Simulation summary

We ran PBE on NiFe₅Pt₂ intermetallic [No. 65] and found that its volume per atom is 12.9 A^3/atom.

We ran PBE on the hafnium tin oxide HfSnO₄ [No. 65] (-1.5% uniaxial strain along [010], other dimensions held) (remark: without LO-TO splitting) and found that its highest Γ-point phonon frequency is 760 cm-1.

When the lithium chromium niobium oxide LiCrNbO₄ [No. 74] is calculated with LDA, the net magnetic moment μ is 0.35 μB per atom.

We ran PBEsol on FeCoPdNi [Pmmm] (+3% uniaxial strain along [010]) and found that its volume per atom is 11.9 A^3/atom.

We ran PBEsol on the barium niobium sulfide BaNbS₃ [No. 194] and found that its enthalpy of formation is -1.57 eV per atom.

When K₂MoCl₃Br₃ [No. 160] is calculated with LDA, the calculated band gap is 0.00 eV.

When ordered AuCl₀.₅Br₀.₅ [No. 109] (-3.6% biaxial strain in the (001) plane, other dimensions held) is calculated with PBE+D3(BJ), the calculated smallest valence-to-conduction band gap at the same k-point is 1.948 eV.

We ran PBE on Ga₂AsBi [No. 115] (-1.5% biaxial strain in the (110) plane) and found that its lowest optical phonon frequency at Γ (imaginary shown as negative) is 44.04 cm-1.

When Cs2NaAlH6 [Fm-3m] is calculated with revTPSS, the enthalpy of formation is -0.33 eV per atom.

We ran r2SCAN on HfTaSi3Ge [Cm] and found that its calculated band gap is 0.00 eV.

We ran PBE on PbHfCSn [No. 156] (remark: doubtful: it includes the strain energy of another functional's geometry) and found that its enthalpy of formation is 0.09 eV per atom.

When 10H-ZnS [No. 186] is calculated with r2SCAN, the m_e* is 0.20 m0. Experiment gives ZnS (F-43m) an electron mass of 0.2 m_e (infrared cyclotron resonance in pulsed fields).

When CaSn intermetallic [No. 63] is calculated with r2SCAN, the enthalpy of formation is -0.75 eV per atom. As measured, it has a formation enthalpy of -38 kcal/mol, or -0.824 eV/atom (298 K).

We ran PBE on the zirconium tin selenide ZrSnSe₄ [No. 74] (+1% biaxial strain in the (100) plane) and found that its volume per atom is 28.1 A^3/atom.

When the bismuth ruthenium iron oxide Bi₂RuFeO₆ [No. 12] (at 3 GPa) is calculated with LAK, the DOS near E_F (about ±0.2 eV) is 0.261 states/eV per atom, the degree of spin polarisation around E_F is -97.89 % and the maximum local spin moment is 4.077 μ_B.

We ran PET-MAD-S 1.6+D3(BJ) (machine-learned potential) on ordered MoSe₁.₂₅Te₀.₇₅ [No. 156] and found that its second-order elastic constant C44 is 12.15 GPa and its polycrystalline Poisson's ratio ν (Hill average) is 0.210.

When 3R-MoSSe [R3m] (+1% uniaxial strain along [11-20]) is calculated with SevenNet-l3i5+D3(BJ) (machine-learned potential) (remark: without LO-TO splitting), the highest Γ-point phonon frequency is 415 cm-1. Experimentally, MoSSe (Janus 2H-type monolayer, P3m1) has a highest zone-centre phonon of 444 cm⁻¹ (monolayer, 10 K, Raman).

We ran LDA on B1 MgS and found that its one-third of the trace of the high-frequency dielectric tensor is 5.597, its long-wavelength index of refraction (isotropic average) is 2.366 and its optical birefringence (extraordinary minus ordinary) is 0.000. Experimentally, it has an electronic permittivity of 5.1 (rock salt) and a refractive index of 2.268 (at 589 nm, 298 K).

We ran PBE+D3(BJ) on Mo₂ReS₅Se [No. 156] (+5.4% shear strain between [1-100] and [0001]) and found that its DOS near E_F (about ±0.2 eV) is 0.361 states/eV per atom, its degree of spin polarisation around E_F is 23.34 %, its maximum local spin moment is 0.433 μ_B, its energy relative to the unstrained structure is 4.618 meV/atom and its shearing stress (τ) is 1.660 GPa.

We ran r2SCAN on NbSi₇C₈ [No. 156] and found that its DOS near E_F (about ±0.4 eV) is 0.114 states/eV per atom.

We ran PBE on CoAl [R-3m] and found that its DOS near E_F (about ±0.2 eV) is 0.882 states/eV per atom, its average v_F is 3.493 10⁵ m/s, its degree of spin polarisation around E_F is -27.70 % and its maximum local spin moment is 0.657 μ_B.

We ran PBEsol on Ti3Al4 [C2/m] and found that its theoretical density is 3.756 g/cc, its mean nearest-neighbour (NN) spacing is 2.705 Å, its length of lattice vector a is 9.450 Å, its lattice constant b is 4.192 Å, its length of lattice vector c is 5.615 Å and its lattice parameter β (conventional cell) is 90.35 deg.

When AuAg₉In₂ intermetallic [No. 65] (at 12 GPa) is calculated with r2SCAN, the DOS near E_F (about ±0.4 eV) is 0.266 states/eV per atom.

We ran PBEsol on a 2D form of ordered In₀.₅Ga₀.₅Te and found that its mean nearest-neighbour (NN) spacing is 2.678 Å, its thickness between the outermost atoms is 5.290 Å, its length of lattice vector a is 4.160 Å and its mean bond length between the Te site and its 3 nearest neighbours is 2.754 Å.

We ran PET-OMat-S (machine-learned potential) on the chromium titanium hafnium nitride CrTiHfN₃ [No. 44] and found that its volume per atom is 10.2 A^3/atom.

We ran PBEsol on ordered Si₀.₅Ge₀.₅ [No. 166] and found that its calculated band gap is 0.33 eV. As measured, Si0.5Ge0.5 (alloy, amorphous) has an optical gap of 1.43 eV (film, hydrogenated a-Si,Ge:H, about 50 at.% Ge, magnetron sputtered, Tauc plot).

When ordered Sr₀.₅Ca₀.₅RuO₃ [No. 121] (-0.8% biaxial strain in the (001) plane) is calculated with r2SCAN, the volume per atom is 11.7 A^3/atom.

We ran PBEsol on the barium chromium sulfide BaCrS₂ [No. 129] and found that its net magnetic moment μ is 0.99 μB per atom.

When the cobalt nickel oxide CoNiO₂ [No. 10] (+1.6% biaxial strain in the (100) plane) is calculated with PBE (remark: doubtful), the DOS near E_F (about ±0.4 eV) is 0.854 states/eV per atom.

When the rubidium lutetium sulfide RbLuS₂ [No. 166] is calculated with LDA, the calculated band gap is 2.10 eV. In experiments on RbLuS2 (R-3m), the optical gap is 4.0 eV (at room temperature, from photoluminescence excitation spectra, on an Eu-doped single crystal).

We ran PBE+D3(BJ) on the hafnium tin sulfide HfSn₃S₈ [No. 12] (+1.5% biaxial strain in the (100) plane) and found that its directionally averaged hole effective mass (harmonic mean) is 0.486 m0, its energy relative to the unstrained structure is 4.349 meV/atom and its mean in-plane stress (negative in compression) is 2.077 GPa.

We ran PBE on ordered Sn₀.₅Si₀.₅O₂ [No. 164] and found that its directionally averaged hole effective mass (harmonic mean) is 2.123 m0.